{"formula": "potassium tantalum sulfide (KTaS₄)", "sg": "P1", "xc": "DFT-HSE06", "atomic volume [Å³ per atom]": 30.8}
{"formula": "cobalt iron vanadium oxide (CoFe₃V₂O₁₀)", "sg": "C2", "xc": "r²SCAN+U", "ρ [g cm⁻³]": 4.16, "E_compound − E_competing phases [meV/atom]": 43}
{"formula": "copper silicide (CuSi₂)", "sg": "Pmma", "xc": "DFT-r2SCAN", "heat of formation [eV per atom]": 0.01}
{"formula": "cobalt palladium carbide (Co₆Pd₂C)", "sg": "P4/mmm", "xc": "DFT-r2SCAN", "maximum on-site magnetic moment [Bohr magnetons]": 2.22, "volume magnetization μ_0M [T]": 0.00, "absolute spin polarisation at the Fermi level [%]": 0.00, "lowest energy among non-FM spin configurations, referenced to FM [meV per magnetic atom]": -21}
{"formula": "intermetallic FeIr₅", "sg": "Cmmm", "case": "(130)-oriented surface", "xc": "DFT-r2SCAN", "work function Φ [eV]": 4.96}
{"formula": "gallium tin oxide (Ga₂SnO₃)", "sg": "P2₁/m", "xc": "r²SCAN+rVV10", "atomic volume [Å³ per atom]": 14.6}
{"formula": "scandium gallium oxide (ScGaO)", "sg": "Pc", "xc": "DFT-r2SCAN", "ρ [g cm⁻³]": 5.06, "E_compound − E_competing phases [meV/atom]": 79, "E_coh per atom [eV per atom]": 5.53, "DOS at E_F [per eV per atom]": 0.14}
{"formula": "thorium gold arsenide (Th₄AuAs₃)", "sg": "Pm3̄m", "xc": "r²SCAN+rVV10", "bulk modulus K [GPa]": 106}
{"formula": "barium aluminum iridium oxide (Ba₃Al₂Ir₂O₁₂)", "sg": "Pn3̄m", "xc": "DFT-r2SCAN", "net spin moment [μ_B/atom]": 0.00}
{"formula": "Zn₂NCl", "sg": "Pna2₁", "xc": "DFT-HSE06", "theoretical E_g (direct) [eV]": 3.56, "ρ [g cm⁻³]": 4.27, "E_compound − E_competing phases [meV/atom]": -67, "measured": "band gap = 3.21 eV"}
{"formula": "LiFeO₂ (lithium iron dioxide)", "sg": "Pna2₁", "xc": "r²SCAN+U", "G-modulus [GPa]": 41, "Young's modulus [GPa]": 106}
{"formula": "post-perovskite aluminum(III) oxide", "xc": "derived from r²SCAN and from AFQMC on cohesion (with the RPA's size correction)", "AFQMC cohesive energy per unit volume [eV/Å³]": 0.752}
{"formula": "As₂O₃ (arsenious oxide)", "sg": "R3m", "xc": "r²SCAN+U", "ρ [g cm⁻³]": 3.53, "measured": "As2O3 (cubic, Fd-3m): density = 3.87 g/cm³"}
{"formula": "LaTeSO6", "sg": "C2/m", "xc": "r²SCAN+rVV10", "heat of formation [eV per atom]": -2.08}
{"formula": "calcium tin oxide (Ca₃SnO₄)", "sg": "C2/m", "xc": "DFT-r2SCAN", "heat of formation [eV per atom]": -2.73}
{"formula": "intermetallic Y₂Sc₃Ni₃", "sg": "P4/mmm", "xc": "DFT-r2SCAN", "theoretical energy gap [eV]": 0.00}
{"formula": "In₂SiS₅", "sg": "P1", "xc": "r²SCAN+rVV10", "ρ [g cm⁻³]": 3.54, "E_compound − E_competing phases [meV/atom]": 27, "E_coh per atom [eV per atom]": 3.92}
{"formula": "Bi₂NiSiS₆", "sg": "P1", "xc": "r²SCAN+rVV10", "theoretical energy gap [eV]": 1.19}
{"formula": "intermetallic YVCo₃", "sg": "Pmmn", "xc": "DFT-r2SCAN", "heat of formation [eV per atom]": -0.08}
{"formula": "Co5Cu3Be8", "sg": "Pm-3m", "xc": "DFT-PBEsol", "net spin moment [μ_B/atom]": 0.00}
{"formula": "scandium tungsten rhenium carbide (ScW₂Re₂C₄)", "sg": "P3m1", "xc": "DFT-r2SCAN", "heat of formation [eV per atom]": -0.25}
{"formula": "BiRh3S6", "sg": "P21", "xc": "r²SCAN+rVV10", "atomic volume [Å³ per atom]": 18.6}
{"formula": "intermetallic VPd₅", "sg": "Cmmm", "xc": "DFT-PBEsol", "heat of formation [eV per atom]": -0.22}
{"formula": "cobalt palladium platinum silicide (CoPd₆PtSi₄)", "sg": "P6̄2m", "xc": "DFT-r2SCAN", "ρ [g cm⁻³]": 9.93, "E_compound − E_competing phases [meV/atom]": 57, "E_coh per atom [eV per atom]": 5.07, "DOS at E_F [per eV per atom]": 0.15}